Simulation summary

1. trigonal AuNi3In4 (P3m1): DFT (PBEsol) enthalpy of formation 0.1 eV per atom
2. ZrSSe (P3m1): PBE+D3(BJ) elastic constant C33 47.56 GPa, elastic constant C44 13.39 GPa
3. tetragonal LaSc2S4I (P4/mmm): DFT (r2SCAN) enthalpy of formation -2.1 eV per atom
4. 4H-SiC (P63mc), [0001] axis strained uniaxially by -1.6%: DFT (PBEsol) lowest ω_opt(Γ) (< 0 if imaginary) 188.5 cm-1, ε_∞ (isotropic average) 7.175 [lab value: unstrained SiC (4-layer polytype, P63mc): electronic permittivity = 6.78 (along c, fit to measured refractive indices)]